Simulation summary

WC run on ZrHfSrPbO6 in F-43m, cubic finished: calculated VBM–CBM gap = 2.95 eV
HSE06@PBE run on AuK5PAs in P63mc, hexagonal finished: calculated VBM–CBM gap = 1.27 eV
PBE0@PBE run on CdSrF4 in R-3m, rhombohedral, at 12 GPa finished: calculated VBM–CBM gap = 7.52 eV
GGA-PBE run on TaAlSi2 in R3m, rhombohedral, at 8 GPa finished: calculated VBM–CBM gap = 0.00 eV
r²SCAN run on selenium in P3121, trigonal (remark: doubtful: it relaxed to a cell whose proportions differ from the given one's by over 8%) finished: calculated VBM–CBM gap = 1.28 eV; vs expt.: band gap = 1.8 eV (hexagonal selenium, quoted experimental value)
DFT-LDA run on AlInCu2Te4 in I-4, tetragonal, +2.4% uniaxial strain along [110], other dimensions held finished: calculated VBM–CBM gap = 0.29 eV
HSE06@PBE run on Mg2Pb2Li2O5 in P-3m1, trigonal, on the lattice of Li2Ba2Mg2O5 finished: calculated VBM–CBM gap = 1.54 eV
r²SCAN run on VNb3C2N2 in Cm, monoclinic finished: calculated VBM–CBM gap = 0.00 eV